Simulation summary

In3Ga3P5As in P3m1, #156
functional: HLE16
mean electron mass: 0.10 m_e

ZnO in P3m1, #156, +2.4% biaxial strain in the (0001) plane
functional: r²SCAN
volume: 12.1 Å³/atom
measured: unstrained ZnO (P63mc): volume = 11.90 Å³/atom (293 K, diffraction)